Computed values

Within SevenNet-0+D3(BJ) (machine-learned potential), InS [P-6m2] (remark: without LO-TO splitting) is found to have a highest optical phonon frequency at Γ of 305 1/cm. In the lab, InS (Pnnm) shows a highest zone-centre phonon of 317.6 cm⁻¹ (single crystal, 300 K, Raman scattering).
LuCu4Al8 [I4/mmm] was studied in PET-MAD-S 1.6 (machine-learned potential), where its atomic volume equals 14.7 Å^3/atom.
Within PBE, a two-dimensional structure of WMoS2Se2 (strained +1.6% along both in-plane axes) is found to have a calculated E_gap of 1.35 eV.
Within PBE, BiSbSe3 [Cc] (+2% biaxial strain in the (100) plane, other dimensions held) is found to have a hole effective mass mh* harmonically averaged over directions of 0.743 m0, a strain energy of 2.975 meV per atom and an average of the two in-plane principal stresses (tension taken as positive) of 0.752 GPa.
Within PET-OMAD-S (machine-learned potential), Zn2STe [R3m] is found to have an atomic volume of 23.5 Å^3/atom.
Within PBEsol, GeSn3O4 [P4mm] (remark: doubtful: it includes the strain energy of another functional's geometry) is found to have a formation energy per atom of -1.22 eV per atom.
face-centered cubic Ni was studied in EAM (force field), where its VRH shear modulus G equals 85.47 GPa, its Young's modulus E in the Hill approximation equals 221.3 GPa, its c11 equals 244.4 GPa, its c12 equals 147.2 GPa, its c44 equals 124.7 GPa and its Poisson's ratio from the Hill-averaged bulk and shear moduli equals 0.295. When Ni (Fm-3m) is measured, the shear modulus is 80 GPa, the Young's modulus is 206 GPa (fcc), the C11 is 248.1 GPa (fcc, 298 K), the C12 is 152 GPa (single crystal, 293 K, adiabatic), the C44 is 118.5 GPa (298 K) and the Poisson's ratio is 0.32 (fcc, polycrystal).
TiSSe [P-3m1] (on the lattice of HfSSe) was studied in r2SCAN+rVV10, where its electronic DOS in a window of about ±0.2 eV centered on the Fermi energy equals 0.193 states/eV per atom.
Hf7V [P-6m2] was studied in PBE (remark: doubtful), where its formation energy per atom equals 0.11 eV per atom.
Ni3Au3InSn [Pmm2] was studied in r2SCAN, where its lattice parameter along the a axis equals 2.963 Å, its b equals 7.533 Å, its cell parameter along the c axis equals 6.143 Å, its D_calc equals 12.12 g/cm^3 and its mean NN distance equals 2.537 Å.
Within PET-MAD-S 1.6 (machine-learned potential), ZrWSi4 [F222] is found to have an incompressibility of 158 GPa.
Within PBE, omega-Ta (remark: without LO-TO splitting) is found to have a highest optical phonon frequency at Γ of 148 1/cm.
Ni5CuAl6 [Cmmm] (shear strain of +3.6% between the [001] and [100] directions) was studied in MACE-MPA-0 (machine-learned potential), where its strain energy equals 5.491 meV per atom and its shear stress τ equals 4.033 GPa.
Within revPBE, InAlSbAs [R3m] (in the InGaSbAs lattice) is found to have a N(EF) of 0.027 states/eV per atom.
Within PBE+U, Na4Fe3ZnF12 [Im-3m] is found to have a maximum local spin moment of 3.790 Bohr magnetons.
Within MEAM (force field), CSi7 [P3m1] (at 6 GPa) is found to have an atomic volume of 16.6 Å^3/atom.
Within PBE+D3(BJ), CuGaBr4 [C2/m] ([010] axis strained by +1%, remaining dimensions unchanged) is found to have a calculated Eg^dir of 0.476 eV.
PbSnSe2 [R3m] was studied in rev-vdW-DF2, where its D_calc equals 5.968 g/cm^3, its mean NN distance equals 2.826 Å, its lattice parameter along the a axis equals 4.072 Å, its cell parameter along the c axis equals 28.12 Å and its ⟨d⟩ from the Sn site to its 4 NNs equals 2.959 Å.
Within PBE, a two-dimensional structure of ZrPtS4 is found to have an E_vac − E_CBM of 5.22 eV.
HfNb2TiC4 [C2/m] was studied in PBE (remark: doubtful: it includes the strain energy of another functional's geometry), where its formation energy per atom equals -0.79 eV per atom.
Within PBEsol, NbC [P63/mmc] is found to have an electronic DOS in a window of about ±0.2 eV centered on the Fermi energy of 0.508 states/eV per atom and a mean Fermi velocity ⟨vF⟩ of 4.136 10⁵ m/s.
Within r2SCAN, Ba2BiTaO6 [P4/mmm] (on the lattice of Sr2BiTaO6) is found to have a mean NN distance of 2.232 Å and a ⟨d⟩ from the Ba site to its 12 NNs of 3.004 Å.
Mn3Ga [Pm] was studied in PBEsol, where its magnetic moment per atom equals 0.00 μ_B/atom. Experimentally, Mn3Ga (D0_22, I4/mmm) has a saturation moment per atom of 0.1 μB.
Within PBE+D3(BJ), Bi2Se3 [Pnma] (-1% biaxial strain in the (100) plane) is found to have an atomic volume of 27.2 Å^3/atom. Experimentally, unstrained Bi2Se3 (Pnma) has a volume of 28.11 Å³/atom (diffraction).
HgZnS2 [P3m1] (biaxial ε∥ = +0.5%, (10-10) plane) was studied in PET-OMAD-S+D3(BJ) (machine-learned potential), where its strain energy equals 0.326 meV per atom and its average of the two in-plane principal stresses (tension taken as positive) equals 0.499 GPa.
Within EAM (force field), CoFe [Amm2] (uniaxially strained by -1.5% along [001]) is found to have an atomic volume of 11.3 Å^3/atom. Experiment gives unstrained CoFe (Pm-3m) a volume of 11.66 Å³/atom (diffraction).
Within HSE06@PBE, a two-dimensional structure of Hf2ZrS2Se4 (in-plane uniaxial ε = +2.25%, ⊥ shortest lattice translation) is found to have an ionization potential of 6.27 eV.
Hf4NbN5 [I4/mmm] (+2.4% biaxial (100) strain at constant perpendicular cell length) was studied in PBE, where its mean NN distance equals 2.264 Å, its shortest N–neighbor distance in the first coordination shell equals 2.220 Å and its longest N bond length in the first coordination shell equals 2.360 Å.
Within PET-OMAD-S (machine-learned potential), wurtzite LiBr [P63mc] is found to have an incompressibility of 20 GPa. As measured, LiBr (Fm-3m) has a bulk modulus of 23.5 GPa (ultrasonic).
Within PBEsol, Hf3Ti2N5 [R-3m] (+1% uniaxial strain along [0001]) is found to have an electronic DOS in a window of about ±0.2 eV centered on the Fermi energy of 0.384 states/eV per atom, a strain energy of 1.174 meV per atom and a uniaxial tensile stress (negative in compression) of 3.634 GPa.
Within LDA, beta-Nb2N (-3.6% biaxial (0001) strain at constant perpendicular cell length) (remark: doubtful: the k-mesh, or the interpolation on it, may be too coarse) is found to have an electronic DOS in a window of about ±0.2 eV centered on the Fermi energy of 0.341 states/eV per atom.
Within PBE+D3, InGaP2 [P3m1] (biaxial ε∥ = +1.6%, (0001) plane) (remark: without LO-TO splitting) is found to have a highest optical phonon frequency at Γ of 344 1/cm. When unstrained InGaP2 (alloy, F-43m) is measured, the highest zone-centre phonon is 372 cm⁻¹ (infrared transmission).